First-principles data

When F3 Fe1 (R-3c) is measured, the volume is 12.98 Å³/atom (diffraction). We ran r2SCAN+U on F3 Fe1 (Pnma) and found that its atomic volume is 10.7 Å³ per atom.

When Mn2ZnAl (Fm-3m) is calculated with DFT (r2SCAN), the net magnetic moment μ is 1.74 μ_B/atom.

We ran DFT (r2SCAN) on orthorhombic BaCu2S2 and found that its modulus of elasticity in shear is 35 GPa and its E is 91 GPa.

We ran r2SCAN+U on monoclinic double perovskite Lu2NiMnO6 and found that its bulk modulus K is 201 GPa.

We ran DFT (r2SCAN) on Mo3Ag2Si5 (P4/nmm) and found that its DOS at E_F is 0.22 per eV per atom.

When La2 Mn1 Ni1 O6 (C2) is calculated with r2SCAN+U, the atomic volume is 12.0 Å³ per atom.

When the (01-15) surface of α-GeTe (R3m) is calculated with r2SCAN+rVV10, the surface energy σ is 0.38 J/m2.

We ran DFT (r2SCAN) on the (101) surface of B1 Mn2 Pd6 (P4/mmm) and found that its surface energy σ is 1.62 J/m2.

We ran r2SCAN+rVV10 on TiSn2SiS6 (P1) (no spin) and found that its calculated energy band gap is 1.00 eV.

When the (0001) surface of As2 Te3 (R3c) is calculated with r2SCAN+D4, the surface energy σ is 0.17 J/m2.

In experiments on KClO3 (P21/m), the formation enthalpy is -397.7 kJ/mol (298.15 K, National Bureau of Standards evaluation of thermochemical measurements). When KClO3 (P-6) (no spin) is calculated with DFT (r2SCAN), the formation energy from the elements is -0.80 eV atom⁻¹.

We ran HSEsol on Cu1 Fe2 Se4 Tl1 (P31) and found that its net magnetic moment μ is 0.00 μ_B/atom.

When Ir1 O5 Sc2 (P2/m) (spin-restricted) is calculated with DFT (r2SCAN), the mass per unit volume is 6.57 g cm⁻³, the cohesive energy E_c is 6.37 eV atom⁻¹ and the DOS at E_F is 0.219 per eV per atom.

When Ga3 Mo1 Zr1 (Pmma) is calculated with DFT (r2SCAN), the mass per unit volume is 7.78 g cm⁻³, the E_compound − E_competing phases is 148 meV atom⁻¹, the cohesive energy E_c is 4.28 eV atom⁻¹ and the DOS at E_F is 0.54 per eV per atom.

When Cu8Bi (P3) is calculated with DFT (r2SCAN), the mass per unit volume is 9.34 g cm⁻³, the E_compound − E_competing phases is 33 meV atom⁻¹, the cohesive energy E_c is 3.68 eV atom⁻¹ and the DOS at E_F is 0.29 per eV per atom.

We ran hybrid DFT (HSE06) on Hg5 O54 W18 (P31m) and found that its atomic volume is 14.2 Å³ per atom.

We ran DFT (r2SCAN) on the (001) surface of O15 Sr4 Tc5 (P4/m) and found that its surface energy σ is 1.19 J/m2.

When Ni6 Pd1 Pt1 (Fm-3m) is calculated with DFT (r2SCAN), the atomic volume is 11.8 Å³ per atom.

When Fe7 O12 Zn2 (Imm2) is calculated with r2SCAN+U, the formation energy from the elements is -1.68 eV atom⁻¹.

We ran DFT (r2SCAN) on Ag1 C1 Pt1 (P-1) and found that its atomic volume is 14.4 Å³ per atom.

We ran r2SCAN+rVV10 on Cd2 Se1 Te1 (Pna21) and found that its calculated energy band gap is 1.14 eV.

We ran r2SCAN+U on Ni2In2O5 (P-3) and found that its atomic volume is 11.4 Å³ per atom.

When Mg7 O8 V1 (R-3m) is calculated with r2SCAN+U, the mass per unit volume is 3.86 g cm⁻³ and the E_compound − E_competing phases is 1 meV atom⁻¹.

When Al1 Co2 In1 O6 (P-1) is calculated with r2SCAN+U, the formation energy from the elements is -1.80 eV atom⁻¹.